Simulation summary

SrFeRuO6 (space group P312, #149) was studied in r²SCAN, where its atomic volume equals 13 A^3/atom.
VCr2InB4 (space group Pmmm, #47) was studied in vdW-DF2, where its density of electronic states g(E) within roughly 0.2 eV on either side of the Fermi level equals 0.535 states/eV per atom.
Mg4La4BiSb3O2 (space group Amm2) was studied in HSE06, where its calculated band-gap energy equals 0.0 eV.
In3Al2B3P8 (space group P222, #16) ((010) biaxial strain, ε∥ = +2%, ε⊥ = 0) was studied in LDA, where its orientationally averaged effective hole mass (harmonic average) equals 0.241 m₀.
Within PET-OMat-S (machine-learned potential), Fe9Al2Si (space group P-3m1, #164) is found to have a c44 of 46.03 GPa, a ν_VRH of 0.338, a polycrystalline longitudinal elastic wave velocity vl of 5.531 km s⁻¹, a vt (polycrystal) of 2.736 km s⁻¹ and a θD^el of 400.1 K.
Within rev-vdW-DF2, ZrGeTe4 (space group Cmc2_1, #36) (at p = 1.5 GPa) is found to have an atomic volume of 28 A^3/atom. Measurements on ZrGeTe4 (Cmc21) at ambient pressure find a volume of 29.04 Å³/atom (150 K, diffraction).
Within r2SCAN-L, Rb2CuPo2 (space group Ibam, #72) (biaxial ε∥ = +1.5%, (001) plane) is found to have a calculated band-gap energy of 0.0 eV.
Within PBEsol, Pb3SeSTe (space group C2/c) is found to have an atomic volume of 29 A^3/atom.
Within WC, K2AgF3 (space group P-3m1, #164) is found to have an atomic volume of 17 A^3/atom.
Mg3Hg2SeTe4 (space group R3m, #160) was studied in SevenNet-0 (machine-learned potential), where its wavenumber of the lowest-lying optical phonon at the Brillouin zone centre (negative if imaginary) equals 19.25 cm⁻¹.
CBr3F3Ge (space group C2/m, #12) (at p = 1 GPa) was studied in optB88-vdW, where its average electron effective mass equals 1.63 m₀.
Within WC, SbAs3Te6 (space group P2_1/m, #11) (biaxial ε∥ = +3.6%, (001) plane) is found to have a calculated band-gap energy of 0.2 eV.
C6H4F4Br2N2 (space group P-1, #2) was studied in rVV10, where its incompressibility equals 14 GPa.
Within PBEsol, CsRbNaAs (space group P6_3mc, #186) is found to have a calculated minimum vertical band gap of 0.272 eV.
Within r²SCAN, Cs2SI2Br4 (space group I4/mmm, #139) is found to have an average electron effective mass of 0.33 m₀.
Within r²SCAN, Mg5ZnSe3Te3 (space group P3m1, #156) (biaxial ε∥ = +1.5%, (11-20) plane) is found to have an orientationally averaged effective hole mass (harmonic average) of 0.390 m₀, an elastic strain energy of 2.924 meV per atom and a half-trace of the in-plane stress tensor (compression negative) of 1.102 GPa.